DFT results

When Ta2N (tantalum heminitride) in P-31m is calculated with PET-OMAD-S (machine-learned potential), the formation enthalpy is -1.08 eV/atom. As measured, it has a formation enthalpy of -270.7 kJ/mol (298.15 K, combustion bomb calorimetry). We ran rVV10 on a sheet of CuAsSe2 in Pnma (1 layer) and found that its formation enthalpy is 0.02 eV/atom. When PtNi2Ge4 in R-3m is calculated with r2SCAN-L (remark: doubtful: it includes the strain energy of another functional's geometry), the formation enthalpy is -0.23 eV/atom. We ran DFT-r2SCAN on Mg3N2 in R-3c and found that its formation enthalpy is -0.86 eV/atom. Experiment gives Mg3N2 (Ia-3) a formation enthalpy of -110.24 kcal/mol (298.15 K). When Zn8Au3 in C2/m is calculated with DFT-PBEsol, the formation enthalpy is -0.16 eV/atom. When a sheet of Ti2PSe2 in R-3m (1 ML) is calculated with HSE06+D3(BJ) (remark: doubtful: it includes the strain energy of another functional's geometry), the formation enthalpy is -1.19 eV/atom. When BaGeP2 in I-42d is calculated with DFT (LDA) (remark: doubtful: it includes the strain energy of another functional's geometry), the formation enthalpy is -0.59 eV/atom. We ran HSE06+D3(BJ) on Nb3Te2 in I4/mmm (remark: doubtful: it includes the strain energy of another functional's geometry) and found that its formation enthalpy is -0.43 eV/atom. When Fe4P2O11 in P-1 is calculated with DFT-PBEsol (remark: not the ground state), the formation enthalpy is -1.65 eV/atom. We ran PBEsol+D3(BJ) on SrBaGe2 in Pmc21 (remark: doubtful: it includes the strain energy of another functional's geometry) and found that its formation enthalpy is -0.69 eV/atom. When a sheet of ReTa2S5Se in Cm (1 ML) is calculated with DFT (LDA) (remark: doubtful: it includes the strain energy of another functional's geometry), the formation enthalpy is -1.07 eV/atom. We ran AM05 on Zn5Rh6B in Immm (remark: doubtful: it includes the strain energy of another functional's geometry) and found that its formation enthalpy is -0.36 eV/atom.